Formula; Symmetry; Case; Theory; Remark; Result; measured
Ta6NbWC4N4; Fmm2; +2% uniaxial strain along [010]; DFT-r2SCAN; -; "lattice constant a 5.728 Å; lattice constant b 6.071 Å; lattice constant c 20.45 Å; density 13.70 g/cm³; mean distance to the nearest neighbour 2.221 Å; shortest distance from W to its first shell of neighbours 2.224 Å"; -
rhombohedral CaBi2TiO6; R3; pressurized to 8 GPa; DFT-HSE06; -; "lattice constant a 5.706 Å; lattice constant c 13.86 Å; density 7.670 g/cm³; mean distance to the nearest neighbour 2.042 Å; shortest distance from O to its first shell of neighbours 1.881 Å; longest distance from O to its first shell of neighbours 2.329 Å"; -
In2B4PSb5; P3m1; -; r²SCAN+rVV10; -; "lattice constant a 3.483 Å; lattice constant c 24.57 Å; density 5.874 g/cm³; mean distance to the nearest neighbour 2.299 Å; shortest distance from B to its first shell of neighbours 2.082 Å; longest distance from B to its first shell of neighbours 2.347 Å"; -
PbSi7C3Ge5; R3m; -; DFT-r2SCAN; -; "lattice constant a 3.704 Å; lattice constant c 73.11 Å; density 4.606 g/cm³; mean distance to the nearest neighbour 2.143 Å; shortest distance from Si to its first shell of neighbours 1.867 Å; longest distance from Si to its first shell of neighbours 2.380 Å"; -
ThCr2Si2-type BaPd2As2; -; pressurized to 4.5 GPa; DFT-PBEsol; -; "lattice constant a 4.383 Å; lattice constant c 10.20 Å; density 8.473 g/cm³; mean distance to the nearest neighbour 2.693 Å; shortest distance from Ba to its first shell of neighbours 3.358 Å; longest distance from Ba to its first shell of neighbours 3.808 Å"; BaPd2As2 (ThCr2Si2-type tetragonal, I4/mmm) at ambient pressure: a = 4.489, c = 10.322 Å (single crystal, 300 K, powder X-ray diffraction)
Zr2Co2Sn; P4/mbm; +3% uniaxial strain along [001]; DFT-r2SCAN; -; "lattice constant a 7.079 Å; lattice constant c 3.372 Å; density 8.236 g/cm³; mean distance to the nearest neighbour 2.638 Å; shortest distance from Zr to its first shell of neighbours 2.643 Å; longest distance from Zr to its first shell of neighbours 2.708 Å"; -
tetragonal Zr6Co4AgAu; I4/mmm; uniaxial [001] strain of -0.5%; DFT-r2SCAN; -; "lattice constant a 4.476 Å; lattice constant c 20.55 Å; density 8.773 g/cm³; mean distance to the nearest neighbour 2.753 Å; shortest distance from Zr to its first shell of neighbours 2.693 Å; longest distance from Zr to its first shell of neighbours 3.165 Å"; -
orthorhombic Ir3RuO8; Immm; uniaxial [100] strain of +1%; DFT-r2SCAN; -; "lattice constant a 6.360 Å; lattice constant b 6.322 Å; lattice constant c 6.322 Å; density 10.53 g/cm³; mean distance to the nearest neighbour 1.953 Å; shortest distance from Ru to its first shell of neighbours 1.947 Å"; -
cubic WMg6; Fm-3m; -; DFT-r2SCAN; -; "lattice constant a 8.472 Å; density 3.601 g/cm³; mean distance to the nearest neighbour 2.995 Å"; -
triclinic ordered AgCd0.5Zn1.5GaS4; P1; uniaxial [010] strain of -3%; DFT-r2SCAN; -; "lattice constant a 6.453 Å; lattice constant b 6.481 Å; lattice constant c 8.028 Å; density 4.552 g/cm³; mean distance to the nearest neighbour 2.328 Å; shortest distance from Cd to its first shell of neighbours 2.512 Å"; -
monoclinic RuMo3; P2_1/m; pressurized to 6 GPa; DFT-r2SCAN; -; "lattice constant a 5.398 Å; lattice constant b 2.726 Å; lattice constant c 8.169 Å; density 10.75 g/cm³; mean distance to the nearest neighbour 2.635 Å; shortest distance from Mo to its first shell of neighbours 2.607 Å"; -
orthorhombic C4H11NO2S; Pmn2_1; -; HSE06+D3; -; "lattice constant a 7.740 Å; lattice constant b 6.557 Å; lattice constant c 6.371 Å; density 1.409 g/cm³; mean distance to the nearest neighbour 1.155 Å"; a = 7.733, b = 6.629, c = 6.587 Å (100 K, diffraction, on the paper's own axes)
tetragonal CrFePt6; P4/mmm; +1.6% (110) biaxial strain; DFT-r2SCAN; -; "lattice constant a 5.498 Å; lattice constant c 3.967 Å; density 17.71 g/cm³; mean distance to the nearest neighbour 2.741 Å; shortest distance from Pt to its first shell of neighbours 2.734 Å; longest distance from Pt to its first shell of neighbours 2.813 Å"; -
α-quartz GeO2; P3_121; uniaxial [0001] strain of -1%; DFT-HSE06; -; "lattice constant a 5.078 Å; lattice constant c 5.638 Å; density 4.139 g/cm³; mean distance to the nearest neighbour 1.735 Å; shortest distance from O to its first shell of neighbours 1.735 Å; longest distance from O to its first shell of neighbours 1.740 Å"; "unstrained GeO2 (trigonal, C8 type, P3121): density 4.23 g/cm³; unstrained GeO2 (α-quartz type, P3221): a = 4.984, c = 5.648 Å"
orthorhombic ordered Sn0.25Ge0.75Te; Pmmm; -; DFT-r2SCAN; -; "lattice constant a 4.287 Å; lattice constant b 6.087 Å; lattice constant c 8.598 Å; density 6.269 g/cm³; mean distance to the nearest neighbour 3.003 Å"; -
6R-TaSe2; -; -; r²SCAN+D3(BJ); -; "lattice constant a 3.466 Å; lattice constant c 37.86 Å; density 8.570 g/cm³; mean distance to the nearest neighbour 2.589 Å; shortest distance from Ta to its first shell of neighbours 2.586 Å; longest distance from Ta to its first shell of neighbours 2.595 Å"; "a = 3.46, c = 37.9 Å (6R, phase reported at Ta excess x 0.03-0.25); TaSe2 (α): density 8.6 g/cm³"
trigonal Li2AgF3; P-3m1; pressurized to 3 GPa; DFT-HSE06; -; "lattice constant a 2.912 Å; lattice constant c 7.997 Å; density 5.054 g/cm³; mean distance to the nearest neighbour 2.081 Å; shortest distance from F to its first shell of neighbours 2.002 Å; longest distance from F to its first shell of neighbours 2.024 Å"; -
trigonal InSbSSe2; P3m1; -; r²SCAN+D3(BJ); -; "lattice constant a 3.944 Å; lattice constant c 9.393 Å; density 5.597 g/cm³; mean distance to the nearest neighbour 2.727 Å; shortest distance from Sb to its first shell of neighbours 2.757 Å; longest distance from Sb to its first shell of neighbours 2.899 Å"; -
rhombohedral MgTiF6; R-3; -; DFT-PBEsol; -; "lattice constant a 5.442 Å; lattice constant c 13.35 Å; density 2.709 g/cm³; mean distance to the nearest neighbour 1.881 Å"; -
monoclinic ordered Ge6.5Si0.5C; Cm; uniaxial [001] strain of -3%; DFT-r2SCAN; -; "lattice constant a 25.75 Å; lattice constant b 3.844 Å; lattice constant c 6.396 Å; density 5.388 g/cm³; mean distance to the nearest neighbour 2.223 Å; shortest distance from Si to its first shell of neighbours 2.313 Å"; -
La3Pd2Ge4; C2/m; -0.5% uniaxial strain along [010]; DFT-r2SCAN; -; "lattice constant a 11.49 Å; lattice constant b 4.312 Å; lattice constant c 8.622 Å; density 7.301 g/cm³; mean distance to the nearest neighbour 2.728 Å; shortest distance from La to its first shell of neighbours 3.240 Å"; -
rhombohedral ordered Sn0.5Si0.125Ge0.375; R3m; uniaxial [0001] strain of +0.75%; DFT-r2SCAN; -; "lattice constant a 4.299 Å; lattice constant c 42.87 Å; density 5.233 g/cm³; mean distance to the nearest neighbour 2.596 Å; shortest distance from Si to its first shell of neighbours 2.578 Å; longest distance from Si to its first shell of neighbours 2.620 Å"; -
orthorhombic Mg2CdY3Cu3; Amm2; -2.25% (001) biaxial strain; DFT-r2SCAN; -; "lattice constant a 3.857 Å; lattice constant b 12.61 Å; lattice constant c 7.618 Å; density 5.544 g/cm³; mean distance to the nearest neighbour 2.780 Å; shortest distance from Y to its first shell of neighbours 2.933 Å"; -
tetragonal CrTiNbN3; I4mm; -; DFT-PBEsol; not the ground state; "lattice constant a 3.012 Å; lattice constant c 12.61 Å; density 6.817 g/cm³; mean distance to the nearest neighbour 2.031 Å"; -
Ag3InAl2Se6; I-4; at 2 GPa; DFT-r2SCAN; -; "lattice constant a 5.990 Å; lattice constant c 33.27 Å; density 5.376 g/cm³; mean distance to the nearest neighbour 2.455 Å; shortest distance from In to its first shell of neighbours 2.578 Å; longest distance from In to its first shell of neighbours 2.579 Å"; -
monoclinic BaSiP2O8; C2/m; -2.4% (001) biaxial strain; DFT-HSE06; -; "lattice constant a 7.775 Å; lattice constant b 4.835 Å; lattice constant c 7.763 Å; density 4.058 g/cm³; mean distance to the nearest neighbour 1.634 Å; shortest distance from Ba to its first shell of neighbours 2.735 Å"; -
tetragonal Y2Cu2In; P4/mbm; uniaxial [110] strain of +0.8%; DFT-r2SCAN; -; "lattice constant a 7.488 Å; lattice constant c 3.775 Å; density 6.586 g/cm³; mean distance to the nearest neighbour 2.764 Å; shortest distance from Y to its first shell of neighbours 2.892 Å; longest distance from Y to its first shell of neighbours 2.921 Å"; -
trigonal WTi2S2Se4; P3m1; -2% (0001) biaxial strain; r²SCAN+D3(BJ); -; "lattice constant a 3.287 Å; lattice constant c 19.67 Å; density 5.950 g/cm³; mean distance to the nearest neighbour 2.488 Å; shortest distance from W to its first shell of neighbours 2.433 Å; longest distance from W to its first shell of neighbours 2.434 Å"; -
tetragonal CsIF; I4/mmm; -; DFT-r2SCAN; -; "lattice constant a 4.396 Å; lattice constant c 21.38 Å; density 4.482 g/cm³; mean distance to the nearest neighbour 2.719 Å"; -
KTP-type RbTiPO5; -; pressurized to 10 GPa; DFT-PBEsol; -; "lattice constant a 12.51 Å; lattice constant b 6.295 Å; lattice constant c 10.26 Å; density 4.018 g/cm³; mean distance to the nearest neighbour 1.735 Å; shortest distance from P to its first shell of neighbours 1.523 Å"; "RbTiPO5 (orthorhombic, Pna21) at ambient pressure: density 3.6 g/cm³ (single crystal); RbTiPO5 (Pna21): a = 12.963, b = 6.503, c = 10.562 Å (293 K, diffraction, on the paper's own axes)"
tetragonal Na2BaSiSe4; I-42m; -; DFT-HSE06; -; "lattice constant a 7.445 Å; lattice constant c 8.152 Å; density 3.875 g/cm³; mean distance to the nearest neighbour 2.555 Å"; -
rhombohedral Cr3S4; R-3; pressurized to 4 GPa; DFT-r2SCAN; -; "lattice constant a 8.640 Å; lattice constant c 10.01 Å; density 4.378 g/cm³; mean distance to the nearest neighbour 2.253 Å; shortest distance from Cr to its first shell of neighbours 2.252 Å; longest distance from Cr to its first shell of neighbours 2.907 Å"; Cr3S4 (brezinaite, C2/m) at ambient pressure: density 4.12 g/cm³